Computed values

We ran SCAN+rVV10 on SrLaN4 (C2) and found that its density of states within about 0.2 eV of the Fermi level is 0.498 states/eV per atom.
When Sr2Ti2SnO8 (C2/m) is calculated with HSE06 hybrid DFT, the formation energy is -2.86 eV/atom.
We ran MACE-MPA-0 (machine-learned potential) on ZrSn3S5Se3 (R3m) (remark: without LO-TO splitting) and found that its highest zone-center phonon is 302 cm-1.
We ran GGA-PBEsol on rhombohedral perovskite potassium niobate (uniaxial [1-100] strain of +1.5%) (remark: without LO-TO splitting) and found that its highest zone-center phonon is 584 cm-1. Measurements on unstrained KNbO3 (R3m) find a highest zone-centre phonon of 600 cm⁻¹ (A1(TO) frequency).
We ran GGA-PBEsol on Ca2Mg2Au4AlGa (C222) (-4.5% biaxial strain in the (010) plane, other dimensions held) and found that its energy relative to the unstrained cell is 43.10 meV/atom and its mean in-plane stress, positive in tension is -8.197 GPa.
We ran vdW-DF-cx on Co9CuPd2 (Immm) (remark: doubtful: it includes the strain energy of another functional's geometry) and found that its formation energy is 0.11 eV/atom.
When Ge5Si3C6 (Cm) is calculated with PET-MAD-S 1.6 (machine-learned potential), the shear modulus (Hill average) is 112.9 GPa, the Young's modulus (Hill average) is 272.1 GPa, the Poisson's ratio (Hill average) is 0.205, the Vickers hardness (empirical estimate) is 17.05 GPa, the longitudinal speed of sound in a polycrystal is 7.921 km/s and the transverse speed of sound in a polycrystal is 4.826 km/s.
When In2Pd3Zn (P4/mmm) (same cell size and shape as Mg2Pd3Zn) is calculated with GGA-PBEsol, the density of states within about 0.2 eV of the Fermi level is 0.397 states/eV per atom, the Drude plasma energy (mean over directions) is 6.853 eV, the Drude plasma energy (in the basal plane) is 6.787 eV, the Drude plasma energy (along c) is 6.984 eV, the resistivity times mean free path, ρλ (mean over directions) is 9.622 10⁻¹⁶ Ω m² and the resistivity times mean free path, ρλ (in the basal plane) is 8.951 10⁻¹⁶ Ω m².
When CrB-type scandium monosilicide (uniaxial [010] strain of -3%) is calculated with r2SCAN meta-GGA, the density of states within about 0.2 eV of the Fermi level is 0.482 states/eV per atom, the mean Fermi velocity is 4.632 10⁵ m/s, the energy relative to the unstrained cell is 12.99 meV/atom and the uniaxial stress, positive in tension is -7.874 GPa.
We ran r2SCAN meta-GGA on V2WMo2 (R-3m) and found that its volume is 14.7 Å³/atom.
We ran mBJ on Be2Mg2OTe3 (P-4m2) and found that its hole mass (harmonic mean over directions) is 0.522 m_e.
We ran r2SCAN+rVV10+SOC on AcZn2VN4 (I-42m) (+2% uniaxial strain along [001]) and found that its volume is 13.2 Å³/atom.
When ScRhPtSn (I-4m2) is calculated with PET-MAD-S 1.6 (machine-learned potential), the shear modulus (Hill average) is 45.54 GPa, the Young's modulus (Hill average) is 123.6 GPa, the elastic constant C11 is 194.7 GPa, the elastic constant C12 is 95.85 GPa, the elastic constant C13 is 136.9 GPa and the elastic constant C33 is 179.9 GPa.
When MgCd4Te5 (I-4m2) (-2% biaxial strain parallel to (001)) is calculated with HSE06 hybrid DFT (remark: without LO-TO splitting), the highest zone-center phonon is 279 cm-1.
We ran MACE-MPA-0 (machine-learned potential) on HfTiCu (P4/nmm) and found that its lowest optical phonon at the zone centre (negative if imaginary) is 76.59 cm⁻¹.
When cubic perovskite SrFeO3 (Pm-3m) (+4.5% uniaxial strain along [001], other dimensions held) is calculated with WC, the density of states within about 0.2 eV of the Fermi level is 0.231 states/eV per atom, the spin polarisation near the Fermi level is -25.73 % and the largest spin moment on one atom is 2.813 μB. Experimentally, unstrained SrFeO3 (cubic perovskite, Pm-3m) has an ordered moment of 2.7 μB (for Fe, 77 K, stoichiometric, helical order).
When gamma-gallium selenide (R3m) (uniaxial [1-100] strain of +2.4%) is calculated with HSE06+D3, the volume is 25.3 Å³/atom. When unstrained GaSe (P63/mmc) is measured, the volume is 24.24 Å³/atom (diffraction).
When Sn3S3Se2Te (P3m1) is calculated with r2SCAN+rVV10, the formation energy is -0.43 eV/atom.
When SrCaCdAsSb (Cmc21) is calculated with HSE06 hybrid DFT, the formation energy is -1.03 eV/atom.
We ran EAM (force field) on Zr5Al (Cmmm) and found that its shear modulus (Hill average) is 23.87 GPa, its Young's modulus (Hill average) is 65.61 GPa, its highest zone-centre vibration of the computed cell is 211.3 cm⁻¹, its Poisson's ratio (Hill average) is 0.374, its longitudinal speed of sound in a polycrystal is 4.488 km/s and its transverse speed of sound in a polycrystal is 2.013 km/s.
When tin disulfide (Pnnm) (same cell size and shape as PbS2) is calculated with MS1, the theoretical smallest direct gap is 0.864 eV. When unstrained SnS2 (CdI2 type (C6), P-3m1) is measured, the smallest direct gap is 2.88 eV (direct transition, optical absorption).
When Ba2SrAs2 (P-3m1) is calculated with WC, the formation energy is -1.17 eV/atom.
When CsKTe (P4_2/mmc) is calculated with r2SCAN meta-GGA, the theoretical band gap is 1.99 eV.
We ran PET-MAD-S 1.6+D3(BJ) (machine-learned potential) on HfPtSi (F-43m) (at p = 10 GPa) and found that its volume is 17.5 Å³/atom. When HfPtSi (Pnma) at ambient pressure is measured, the volume is 15.91 Å³/atom (diffraction).